* HfMn3Fe3SiGe5 (space group P2), -1.6% biaxial strain in the (100) plane: DFT-PBEsol computed band gap 0.0 eV
* ordered WS0.5Se1.5 (space group P3m1): HSE06@PBE computed band gap 1.4 eV
* Pb2SnHfO6 (space group P4/mmm): LAK computed band gap 3.1 eV
* ordered In0.25Al0.75N (space group Pm): HSE06@PBE computed band gap 3.2 eV
* Al3NiPtCu (space group Amm2): DFT-PBEsol computed band gap 0.0 eV
* layered hexagonal AlN (space group P63/mmc), at 10 GPa: HSE06@PBE computed band gap 5.1 eV; vs observed: AlN (hexagonal, P63mc) at ambient pressure: band gap = 6.0 eV
* cubic PbCsI3: HSE06@PBE computed band gap 1.7 eV
* NbS2Cl2 (space group C2/m): DFT-r2SCAN computed band gap 1.6 eV; vs observed: band gap = 1.89 eV (single crystal, 298 K, indirect, optical absorption)
* 2H-SnS2, -2.4% biaxial strain in the (0001) plane: GW (G0W0 from PBE) computed band gap 2.2 eV; vs observed: unstrained SnS2 (berndtite, P-3m1): band gap = 2.1 eV
* CuNa2LiTe2 (space group P-6m2), on the lattice of LiNa2CuSe2: HSEsol computed band gap 2.1 eV
* SiC (space group P3m1): DFT-PBE computed band gap 1.0 eV; vs observed: SiC (4H, P63mc): band gap = 3.25 eV (298 K)
* SnPbSSe (space group Amm2), -0.8% uniaxial strain along [100]: rev-vdW-DF2 computed band gap 0.6 eV
* Al3PAsSb (space group P3m1): DFT-PBE computed band gap 0.6 eV
* CuNaI2O6 (space group Pc): DFT-HSE06 computed band gap 2.2 eV
* 2H-GaP: DFT-PBE computed band gap 1.3 eV; vs observed: GaP (P63mc): band gap = 2.19 eV (nanostructure, film, 10 K, photoluminescence excitation)
* Sr2SnTiO6 (space group P4/mmm): HSEsol computed band gap 3.4 eV
* ordered W0.5Mo0.5O3 (space group P4mm), +1.2% biaxial strain in the (001) plane: PBE0@PBE computed band gap 2.4 eV
* wurtzite GaAs (space group P63mc), +3.6% uniaxial strain along [11-20]: DFT (LDA) computed band gap 0.0 eV; vs observed: unstrained GaAs (F-43m): band gap = 1.42 eV (300 K, bulk)
* ordered HgS0.75Se0.25 (space group P3m1): B3LYP (remark: doubtful: the run may have ended in a false, metastable or unconverged electronic or spin state) computed band gap 0.0 eV
* β-Zr2N2S, -3% uniaxial strain along [1-100]: HSE06@PBE computed band gap 1.7 eV; vs observed: Zr2N2S (P63/mmc): optical gap = 2.9 eV (film, nanostructure, 99 nm, ellipsometry)
* SnSiGe2 (space group P3m1), -2% biaxial strain in the (0001) plane: DFT-PBE computed band gap 0.0 eV
* ZrSSe (space group P3m1): GW (G0W0 from PBEsol) computed band gap 1.1 eV; vs observed: ZrSSe (P-3m1): band gap = 1.46 eV (single crystal, n-type, approximate)
* MoSSe (space group P-6m2): PBE+D3(BJ) computed band gap 0.7 eV; vs observed: MoSSe (P3m1): band gap = 1.96 eV (film, 1 layer, 13 K, scanning tunnelling spectroscopy)
* VF2 (space group P42/mnm), +0.5% biaxial strain in the (001) plane: HSE03 computed band gap 2.7 eV
* PtO2, atomically thin sheet: HSE06@PBE computed band gap 3.3 eV
* ordered AlP0.25As0.5Sb0.25 (space group Amm2), on the lattice of Ga4PAs2Sb: DFT-PBEsol computed band gap 0.6 eV
* LiInPBr (space group R3m): DFT-r2SCAN computed band gap 1.1 eV
* ordered Ge0.5Si0.5O2 (space group P21/c): HSE06@PBE computed band gap 5.1 eV
* PtRbCsI6 (space group F-43m), -2.4% biaxial strain in the (111) plane, other dimensions held: HSE06@PBE computed band gap 1.0 eV
* BiSbS3, atomically thin sheet, -1.5% uniaxial strain in its plane, at right angles to a shortest lattice vector: DFT-r2SCAN computed band gap 1.1 eV
* GaAlN2 (space group P3m1), +1.5% biaxial strain in the (11-20) plane, other dimensions held: DFT (LDA) computed band gap 2.9 eV
* AlScLu2O6 (space group R-3): DFT-PBEsol computed band gap 4.2 eV